DFT results

Crystal	Symmetry	Case	Method	Remark	Volume [Å³ per atom]	observed
Ru4Ni2AlIn5	I4/mmm	-	PBEsol	-	15.3	-
trigonal intermetallic Cu2AuSn2	P3m1	-	HSE06	-	18.8	-
YScIn2N4	P4mm	-2% uniaxial strain along [001]	PET-OMAD-S (machine-learned potential)	-	12.6	-
ecandrewsite (zinc metatitanate)	-	ε_biax = +1.2% in the (0001) plane	r2SCAN+D3(BJ)-ATM	-	10.4	-
trigonal intermetallic RuIr2Ag	P3m1	-	MACE-MPA-0 (machine-learned potential)	-	15.0	-
RbLi2BiBr3Cl3	P1	-1% biaxial strain in the (100) plane	LDA	-	29.1	-
hexagonal intermetallic YZrCu2Ga2	P-6m2	-	r2SCAN+SOC	-	17.9	-
monoclinic intermetallic MgAgAl4	C2/m	ε_biax = +0.8% in the (001) plane	PBEsol	-	17.2	-
rhombohedral aluminum rhodium fluoride (AlRhF6)	R-3	under uniaxial strain of +1.5% in the [1-100] direction	MACE-MPA-0+D3(BJ) (machine-learned potential)	-	11.6	-
orthorhombic rhodium monophosphide	Cmcm	-	r²SCAN	-	15.4	-
orthorhombic Zn5STe4	Imm2	-	SCAN+rVV10	doubtful: the cell isn't fully relaxed	26.0	-
orthorhombic SnGeSSe	Pmmn	at a pressure of 1.5 GPa	BEEF-vdW	-	24.6	-
tetragonal manganese platinum nickel nitride (MnPtNi2N)	P4/mmm	-	MACE-MPA-0 (machine-learned potential)	-	11.3	-
beta-PdCu	-	-	LDA	-	12.6	volume = 13.34 Å³/atom (diffraction)
monoclinic zinc aluminum zirconium nitride (ZnAl2ZrN4)	Pm	-	PET-MAD-S 1.6+D3(BJ) (machine-learned potential)	-	11.9	-
ZrCoGe	P4/nmm	-	MACE-MPA-0 (machine-learned potential)	-	15.9	-
tetragonal intermetallic MnTiNbAu	P4mm	-	PBEsol	-	15.6	-
hexagonal intermetallic ZrPdAl	P6_3/mmc	-	PET-OMat-S (machine-learned potential)	-	17.9	-
LiNbSe3	R3c	-	r²SCAN	-	22.5	-
rhombohedral indium gallium aluminum arsenide (InGa3Al4As8)	R3m	-	PET-OMat-S (machine-learned potential)	-	24.4	-
monoclinic zirconium digermanide	P2_1/m	-	BEEF-vdW	-	18.6	ZrGe2 (Cmcm): volume = 17.78 Å³/atom (diffraction)
tetragonal intermetallic Sc8Zr2ZnHg	I4/mmm	-	PBEsol	-	22.0	-
tetragonal intermetallic IrCuZnGa	I-4m2	-	PBEsol	-	13.1	-
cubic intermetallic ZrTiV4	F-43m	-	AM05	-	15.2	-